Computed values

Crystal; Space group; System; Method; Remark; Theoretical band gap [eV]; lab value
monoclinic AsSb3Se3Te3; Cm, monoclinic; -; DFT (LDA); doubtful: the gap is so narrow that the bands may be crossed or inverted; 0.06; -
cubic Co; Fm-3m, cubic; AFM, alternating (001) planes; PW91; -; 0.00; Co (A1, Fm-3m): band gap 0 eV (metallic, no gap)
tetragonal Mo2WNb2; I4/mmm, tetragonal; uniaxially strained by -4.5% along [100], zero transverse strain; DFT (PBE); -; 0.00; -
monoclinic ZrO2; P21/c, monoclinic; -; r2SCAN+rVV10; -; 4.09; band gap 5.5 eV
orthorhombic FeB2; Pnma, orthorhombic; +2% equibiaxial strain in (010), other strain components zero; DFT (PBEsol); -; 0.43; -
trigonal Al2GaN3; P3m1, trigonal; under biaxial strain of +1.5% in the (10-10) plane; GW (G0W0 from PBE); -; 4.02; Al2GaN3 (alloy, P63mc): band gap 4.87 eV (film, optical transmittance and reflectance)
orthorhombic Cu2SeBr2; Pmmm, orthorhombic; at a pressure of 2 GPa; rev-vdW-DF2; -; 0.00; -
rhombohedral LuCs3Cl3Br3; R3m, rhombohedral; at a pressure of 0.5 GPa; PBE0@PBE; -; 6.43; -
cubic CsNaGeCl6; F-43m, cubic; +1.6% equibiaxial strain in (110), other strain components zero; vdW-DF-cx; -; 1.46; -
double perovskite MoFeBa2O6; -; -; hybrid DFT (HSE06); doubtful; 0.00; -
triclinic V4BiAgO12; P-1, triclinic; -; HSE03; -; 2.49; -
MgGeI4; -; two-dimensional structure; WC; -; 2.41; -
rhombohedral ordered AlP0.5As0.5; R3m, rhombohedral; under biaxial strain of -3% in the (0001) plane; HSE06@PBE; -; 1.71; -
rhombohedral FeLa2NaO6; R-3, rhombohedral; -; LAK; -; 1.50; -
tetragonal Cs2Ge2Cl3Br3; P-4m2, tetragonal; at a pressure of 1 GPa; hybrid DFT (HSE06); -; 1.18; -
tetragonal Li3PS4; I-42m, tetragonal; under biaxial strain of +1.5% in the (110) plane; DFT (PBE); -; 2.73; -
tetragonal Al4Ag3Ti7; P4mm, tetragonal; constrained to the Ti7Cu3Al4 lattice; DFT (LDA); -; 0.00; -
Y2ScAlO6; R-3; -; DFT (PBEsol); -; 4.37; -
hexagonal Ti2PBr; P-6m2, hexagonal; under biaxial strain of +1% in the (0001) plane; DFT (PBE); -; 0.00; -
tetragonal CdCaF4; P4/mmm, tetragonal; -; hybrid DFT (HSE06); -; 6.16; -
tetragonal ordered In0.75Ga0.25Se; I-42m, tetragonal; -; DFT (PBEsol); -; 0.00; -
tetragonal Pd2LaAs2; I4/mmm, tetragonal; -; revTPSS; -; 0.00; band gap 0 eV (ThCr2Si2 type, collapsed tetragonal, a metal, no gap)
pyrochlore Os2Cd2O7; -; -; DFT (PBE); -; 0.00; band gap 0.08 eV (pyrochlore, resistivity)
alpha-GaAsO4; -; -; DFT (PBE); -; 3.06; -